Computed values

With GGA-PBEsol, we obtain for Mo4UC4 in I4/m, tetragonal a mean atomic volume of 11.9 A^3/atom.
Calculations on Li3SbS4 in I4/mmm, tetragonal with WC yield a mean atomic volume of 17.7 A^3/atom.
With PET-OMAD-S (machine-learned potential), we obtain for GaCu2AuS4 in C2, monoclinic a mean atomic volume of 18.6 A^3/atom.
With GGA-PBEsol, we obtain for Cd3Hg2Se3Te2 in R3m, rhombohedral a mean atomic volume of 30.8 A^3/atom.
Calculations on NiLaO6I in P312, trigonal with BLYP yield a mean atomic volume of 14.8 A^3/atom.
Calculations on CuLa4O7 in C2/m, monoclinic (at 10 GPa) with GGA-PBEsol yield a mean atomic volume of 13.8 A^3/atom.
Calculations on HgRb2F6 in Fm-3m, cubic with r²SCAN yield a mean atomic volume of 17.7 A^3/atom.
Calculations on ZnAg4Sc5 in P4/mmm, tetragonal with HSE yield a mean atomic volume of 20.0 A^3/atom.
Calculations on CoB in Pnma, orthorhombic with LDA yield a mean atomic volume of 7.4 A^3/atom. Measurements on CoB (Pnma) find a volume of 7.86 Å³/atom (diffraction).
With GGA-PBEsol, we obtain for Ba3Mg3In2Ga in P-62m a mean atomic volume of 31.1 A^3/atom.
With GGA-PBEsol, we obtain for WCu5 in Amm2 a mean atomic volume of 12.3 A^3/atom.
With HSE, we obtain for CoRh2Ta in Ama2, orthorhombic (remark: doubtful: the cells may be in different spin or electronic states, so their differences needn't come from the stated change) a mean atomic volume of 13.5 A^3/atom.
With optB88-vdW, we obtain for CCl4 in Cmc2_1, orthorhombic a mean atomic volume of 22.1 A^3/atom.
With r²SCAN, we obtain for Al4Ni2CoIr in Pmmm, orthorhombic a mean atomic volume of 12.2 A^3/atom.
Calculations on SnAlV4 in I422, tetragonal with r²SCAN+SOC yield a mean atomic volume of 15.6 A^3/atom.
Calculations on PtPbN in P4_2/mmc, tetragonal with GGA-PBEsol yield a mean atomic volume of 18.9 A^3/atom.
With GGA-PBEsol, we obtain for Fe3YBa2O8 in P4/mmm, tetragonal (-0.75% biaxial strain in the (100) plane) (remark: doubtful) a mean atomic volume of 11.9 A^3/atom.
Calculations on HgTa8 in I4/mmm, tetragonal (+0.8% uniaxial strain along [110]) with PET-MAD-S 1.6 (machine-learned potential) yield a mean atomic volume of 18.3 A^3/atom.
With SevenNet-l3i5+D3(BJ) (machine-learned potential), we obtain for Al3Ga5Se5S3 in P3m1, trigonal (+0.75% uniaxial strain along [1-100]) a mean atomic volume of 23.5 A^3/atom.
Calculations on SiC in P3m1 with WC yield a mean atomic volume of 10.5 A^3/atom. When SiC (R3m) is measured, the volume is 10.34 Å³/atom (diffraction).
Calculations on Mg2Zn3S2Te3 in R3m (-1% uniaxial strain along [1-100]) with HSE yield a mean atomic volume of 26.6 A^3/atom.
Calculations on AuAg3La2 in Pmm2, orthorhombic with r²SCAN yield a mean atomic volume of 24.6 A^3/atom.
Calculations on AlB3N3As in Pm, monoclinic with rev-vdW-DF2 yield a mean atomic volume of 10.1 A^3/atom.
Calculations on InSbSe4 in P-1, triclinic with GGA-PBEsol yield a mean atomic volume of 25.2 A^3/atom.
With GGA-PBEsol, we obtain for Ga4La5 in C2/m, monoclinic a mean atomic volume of 26.7 A^3/atom.
Calculations on Nb5CN4 in R-3m, rhombohedral (at 10 GPa) with r²SCAN yield a mean atomic volume of 10.5 A^3/atom.
With GGA-PBEsol, we obtain for Nb3W6Mo2 in C2/m a mean atomic volume of 16.0 A^3/atom.
With HSE, we obtain for IrMgF6 in R-3, rhombohedral a mean atomic volume of 13.3 A^3/atom.
Calculations on Ni2CoSe4 in C2/m, monoclinic with MACE-MPA-0 (machine-learned potential) yield a mean atomic volume of 16.6 A^3/atom.
With PET-OMat-S (machine-learned potential), we obtain for Ta3Hf2Cr3C8 in P2/m, monoclinic (+3% uniaxial strain along [001]) a mean atomic volume of 10.8 A^3/atom.
With SevenNet-0 (machine-learned potential), we obtain for HfPbSe3 in Pm-3m, cubic a mean atomic volume of 27.9 A^3/atom.
With WC, we obtain for K2PbCl4 in C2/m a mean atomic volume of 30.8 A^3/atom.